Calculated properties

formula  symmetry  system  method  remark  result  measured
CdSiO$_3$  Cm, No. 8  -  SevenNet-0 (machine-learned potential)  -  mean atomic volume 11.6 Å^3/atom  CdSiO3 (P21/c): volume 12.62 Å³/atom (293 K, diffraction)
Ta$_2$Si$_3$C$_5$  R3m, No. 160  -  LAK  doubtful: it includes the strain energy of another functional's geometry  formation energy from the elements -0.10 eV/atom  -
Ta$_3$NbAs$_3$P  C2, No. 5  ε$_{biax}$ = +2.4% in the (001) plane  SCAN  -  calculated energy band gap 0.00 eV  -
CdZn$_4$SSe$_4$  Imm2, No. 44  under +2.4% shear between [001] and [100]  GGA-PBEsol  -  electron band mass 0.09 m_0  -